DFT results

Experimentally, Mg (P63/mmc) at ambient pressure has a band gap of 0 eV (a metal, no gap). Calculations on hcp Mg in P63/mmc (at 4 GPa) with RPBE yield a calculated energy gap of 0.00 eV.

Measurements on SeY (Fm-3m) find a band gap of 0 eV (a metal, no gap). With LDA (VWN), we obtain for rock-salt SeY a calculated energy gap of 0.00 eV.

Calculations on fluorite-type CoSi2 in Fm-3m, no. 225 with vdW-DF-cx yield a calculated energy gap of 0.00 eV.

When unstrained PbS (Fm-3m) is measured, the band gap is 0.41 eV (direct). Calculations on galena (PbS) in Fm-3m, no. 225 (+3% biaxial strain in the (111) plane) with mBJ yield a calculated energy gap of 0.91 eV.

With PBEsol, we obtain for Cu3Au-type Pt3Sn (at 9 GPa) a calculated energy gap of 0.00 eV.

As measured, unstrained FeSe2 (Pnnm) has a band gap of 0.9 eV. With GW (G0W0 from PBE), we obtain for orthorhombic FeSe2 (+2% uniaxial strain along [001], other dimensions held) a calculated energy gap of 0.63 eV.

Calculations on spinel MgO4Rh2 in Fd-3m, no. 227 with HSE06@PBE yield a calculated energy gap of 2.99 eV.

Experiment gives Al (Fm-3m) a band gap of 0 eV (a metal, no gap). Calculations on Al in Fm-3m with PBEsol+SOC yield a calculated energy gap of 0.00 eV.

With HSE06@PBE, we obtain for ordered AlP0.5As0.5 in P3m1, no. 156 a calculated energy gap of 2.39 eV.

Experimentally, SZn (β, F-43m) at ambient pressure has a band gap of 3.6 eV (0 K). With HSE06@PBE, we obtain for zinc-blende SZn in F-43m, no. 216 (at 1.5 GPa) a calculated energy gap of 3.50 eV.

With GW (G0W0 from PBE), we obtain for CaPbS2 in P4/mmm, no. 123 a calculated energy gap of 0.98 eV.

Experimentally, unstrained FLi (Fm-3m) has a band gap of 14.2 eV (single crystal, direct). With GW (G0W0 from PBEsol), we obtain for rock-salt FLi (+3% uniaxial strain along [001], other dimensions held) a calculated energy gap of 13.20 eV.

As measured, ClTl (CsCl structure, Pm-3m) has a band gap of 3.25 eV (4.2 K, indirect, X6+ to R6-). Calculations on B1 ClTl with PBE0 yield a calculated energy gap of 3.59 eV.

Calculations on rock-salt MgS (at 5 GPa) with PBE yield a calculated energy gap of 2.81 eV.

Experimentally, unstrained B2Sc (P6/mmm) has a band gap of 0 eV (a metal, no gap). With WC, we obtain for AlB2-type B2Sc (+3% shear strain between [11-20] and [0001]) a calculated energy gap of 0.00 eV.

In experiments on BN (F-43m), the band gap is 6.4 eV (zincblende, 300 K). Calculations on zinc-blende BN with HSE06@PBE yield a calculated energy gap of 5.86 eV.

When CaS (Fm-3m) is measured, the band gap is 4.43 eV (NaCl type, single crystal, 2 K, indirect, X conduction band to Γ valence band). Calculations on rock-salt CaS in Fm-3m, no. 225 with HSE06@PBE yield a calculated energy gap of 3.51 eV.

Calculations on CaGaHSi in P3m1, no. 156 (+3% biaxial strain in the (0001) plane, other dimensions held) with HSE06 yield a calculated energy gap of 0.57 eV.

Calculations on AlB2N2P in I-4m2, no. 119 (-1.2% biaxial strain in the (001) plane) with PBEsol yield a calculated energy gap of 0.80 eV.

With PBE0@PBE, we obtain for Zn3S2Se in I-4m2 a calculated energy gap of 3.66 eV.

With HSE06@PBE, we obtain for BLiO4Si in I-4, no. 82 (+1.6% biaxial strain in the (001) plane, other dimensions held) a calculated energy gap of 8.27 eV.

With HSEsol, we obtain for K4ZnAsP in R3m a calculated energy gap of 1.49 eV.

With LDA, we obtain for Ga3Pt in Pm-3n, no. 223 a calculated energy gap of 0.00 eV.

When unstrained C (graphite, P63/mmc) is measured, the band gap is 0.0 eV (0 K). With HSE06, we obtain for graphite (C) in P6_3/mmc, no. 194 (+1.5% biaxial strain in the (0001) plane) a calculated energy gap of 0.00 eV.

Experiment gives FeSi (B20 cubic chiral, P213) at ambient pressure a band gap of 0.06 eV (single crystal, electrical resistivity). With GW (G0W0 from PBE), we obtain for B20 FeSi (at 8 GPa) (remark: doubtful) a calculated energy gap of 0.18 eV.

With PBEsol, we obtain for BaAgBi in P63/mmc a calculated energy gap of 0.00 eV.

In the lab, FK (Fm-3m) shows an optical gap of 9.8 eV (lowest absorption peak). With HSE06@PBE, we obtain for FK in Fm-3m, no. 225 a calculated energy gap of 8.45 eV.

With LDA, we obtain for CLi in Immm, no. 71 (at 8 GPa) a calculated energy gap of 2.76 eV.

With GLLB-SC, we obtain for chalcopyrite-type N2NaP (+3% biaxial strain in the (001) plane) a calculated energy gap of 7.43 eV.

With PBEsol, we obtain for Hf2ZrTaN4 in I-4m2 a calculated energy gap of 0.00 eV.

In the lab, CaF2 (Fm-3m) at ambient pressure shows a band gap of 12.0 eV. Calculations on CaF2 in Fm-3m, no. 225 (at 20 GPa) with RPBE yield a calculated energy gap of 8.34 eV.

With r²SCAN, we obtain for C2VW in P-3m1, no. 164 a calculated energy gap of 0.00 eV.